Simulation summary

DFT-PBEsol run on Ti-Pt-Al compound TiPtAl (P6₃/mmc) (remark: without LO-TO splitting) finished: ω_max(Γ) = 343 cm^-1
DFT-HSE06 run on molybdenum nitride Mo₂N (R-3m) (remark: without LO-TO splitting) finished: ω_max(Γ) = 665 cm^-1
r2SCAN+D3(BJ)-ATM run on indium tungsten oxide In₆WO₁₂ (R-3) (remark: without LO-TO splitting) finished: ω_max(Γ) = 823 cm^-1
DFT-PBEsol run on manganese copper fluoride MnCuF₆ (R-3) (remark: not the ground state; doubtful: the cells may be in different spin or electronic states, so their differences needn't come from the stated change; without LO-TO splitting) finished: ω_max(Γ) = 589 cm^-1
DFT-PBEsol run on In₅NP₄ (Imm2) (remark: without LO-TO splitting) finished: ω_max(Γ) = 496 cm^-1
HSEsol run on Co-Cu-Al compound Co₂CuAl (Fm-3m) (remark: doubtful; without LO-TO splitting) finished: ω_max(Γ) = 304 cm^-1
DFT-PBEsol run on cubic CeO₂ (remark: without LO-TO splitting) finished: ω_max(Γ) = 435 cm^-1 [expt.: highest zone-centre phonon = 465 cm⁻¹ (fluorite)]
SevenNet-l3i5 (machine-learned potential) run on CsZnInF6 (P312) (remark: without LO-TO splitting) finished: ω_max(Γ) = 440 cm^-1
DFT-PBEsol run on Fr₂GeCl₄ (I4/mmm) (remark: without LO-TO splitting) finished: ω_max(Γ) = 188 cm^-1
DFT-r2SCAN run on Pb₃Cd₂SeTe₄ (R-3m) (remark: without LO-TO splitting) finished: ω_max(Γ) = 137 cm^-1
DFT-r2SCAN run on Sc-Ni-Au compound ScNi₄Au (F-43m), +3.6% uniaxial strain along [111], other dimensions held (remark: without LO-TO splitting) finished: ω_max(Γ) = 337 cm^-1
SevenNet-0+D3(BJ) (machine-learned potential) run on In2Bi2Se5 (P-3m1) (remark: without LO-TO splitting) finished: ω_max(Γ) = 161 cm^-1
vdW-DF3-opt2 run on ordered Cs₀.₅Rb₀.₅HBr₂ (I422) (remark: without LO-TO splitting) finished: ω_max(Γ) = 906 cm^-1
MACE-MPA-0 (machine-learned potential) run on titanium selenide Ti₂Se (P6₃/mmc) (remark: without LO-TO splitting) finished: ω_max(Γ) = 263 cm^-1
PET-OMat-S (machine-learned potential) run on GaB₂N₂P (I-4m2), +2.4% biaxial strain in the (001) plane (remark: without LO-TO splitting) finished: ω_max(Γ) = 859 cm^-1
PET-OMat-S (machine-learned potential) run on RbKO (F-43m) (remark: without LO-TO splitting) finished: ω_max(Γ) = 183 cm^-1